ordered GaP₀.₆₂₅As₀.₂₅Sb₀.₁₂₅ (R3m, No. 160) by DFT-PBEsol → formation energy -0.31 eV/atom
KLaZrRuO6 (F-43m) by DFT-PBEsol → formation energy -2.51 eV/atom
SnZnS₂ (P4/mmm, No. 123) by PET-OMAD-S (machine-learned potential) → formation energy -0.41 eV/atom
W₆HgSiSe₆ (P-6, No. 174) by WC → formation energy -0.06 eV/atom
PdRhCo₄Pt₂ (P2/m, No. 10) by DFT-PBEsol → formation energy 0.03 eV/atom
CaZn₅ (P6/mmm, No. 191) by DFT-PBE → formation energy -0.22 eV/atom; vs measured: formation enthalpy -33 kcal/mol (hexagonal, 298 K)
Y3TaO7 (C2221) by DFT (r2SCAN) (remark: doubtful: it includes the strain energy of another functional's geometry) → formation energy -3.77 eV/atom
ScSbSeTe₂ (P2₁/m, No. 11) by PET-OMAD-S+D3(BJ) (machine-learned potential) → formation energy -0.78 eV/atom
PdFe (R-3m, No. 166) by MACE-MPA-0 (machine-learned potential) → formation energy 0.01 eV/atom
CaIn₂BiP (P6₃mc, No. 186) by DFT-PBE → formation energy -0.40 eV/atom
Ga2InAlP4 (P3m1), P3m1 order with 30% unlike pairs by DFT (LDA) (remark: doubtful: it includes the strain energy of another functional's geometry) → formation energy -0.37 eV/atom
GeZr₂O₆ (Immm, No. 71) by DFT (LDA) → formation energy -2.99 eV/atom
fluorite cadmium fluoride (Fm-3m, No. 225) by PBE+D3(BJ) → formation energy -2.19 eV/atom; vs measured: formation enthalpy -700 kJ/mol (298 K, thermochemical tables)
TiNb₂CN₂ (P-3m1, No. 164) by DFT-PBE → formation energy -1.13 eV/atom
TaPbS₂ (P6₃/mmc, No. 194) by DFT-PBE → formation energy -0.95 eV/atom
SrCoSn (Pnma, No. 62) by DFT-PBE → formation energy -0.17 eV/atom
ordered Sc₀.₂₅In₀.₂₅Al₀.₅N (I-4, No. 82) by revTPSS (remark: doubtful: it includes the strain energy of another functional's geometry) → formation energy -1.05 eV/atom
Al2SbAs (F-43m) by DFT (r2SCAN) (remark: doubtful: it includes the strain energy of another functional's geometry) → formation energy -0.41 eV/atom
KYHf₂Se₆ (Amm2, No. 38) by MACE-MPA-0 (machine-learned potential) → formation energy -1.27 eV/atom
Mg₃SSe₂ (P3m1, No. 156) by DFT (r2SCAN) (remark: doubtful: it includes the strain energy of another functional's geometry) → formation energy -1.53 eV/atom
ScIn2GaO6 (R3) by MACE-MPA-0 (machine-learned potential) → formation energy -2.24 eV/atom
ZrIrCo₅Ge₆ (Cmm2, No. 35) by DFT-PBEsol → formation energy -0.38 eV/atom
ordered Mg₀.₂₅Zn₀.₇₅S (P3m1, No. 156) by DFT-PBE → formation energy -0.95 eV/atom
HfWO₅ (I4mm, No. 107) by revPBE (remark: doubtful: it includes the strain energy of another functional's geometry) → formation energy -2.59 eV/atom
FeCoP2O8 (P21/m) by PBE+U → formation energy -2.21 eV/atom
Sr₂NiGe₃ (Pnnm, No. 58) by DFT-PBE → formation energy -0.46 eV/atom
LiNbO3 (C2/m) by LAK (remark: doubtful: it includes the strain energy of another functional's geometry) → formation energy -2.68 eV/atom; vs measured: LiNbO3 (R3c): formation enthalpy -1338 kJ/mol, or -2.774 eV/atom
germanium monosulfide (P6₃/mmc, No. 194) by r2SCAN+rVV10 → formation energy -0.12 eV/atom; vs measured: GeS (orthorhombic, Pnma): formation enthalpy -69 kJ/mol, or -0.358 eV/atom
cubic rubidium hexaiodostannate by SevenNet-l3i5+D3(BJ) (machine-learned potential) → formation energy -1.19 eV/atom
WMo3SeTe7, sheet by DFT-PBEsol (remark: doubtful: it includes the strain energy of another functional's geometry) → formation energy -0.21 eV/atom
Co₃In₂ (P-3m1, No. 164) by DFT-PBE (remark: not the ground state) → formation energy 0.21 eV/atom
calcium titanate (Imma, No. 74) by DFT (r2SCAN) → formation energy -3.48 eV/atom; vs measured: CaTiO3 (Pnma): formation enthalpy -1660.6 kJ/mol (298 K)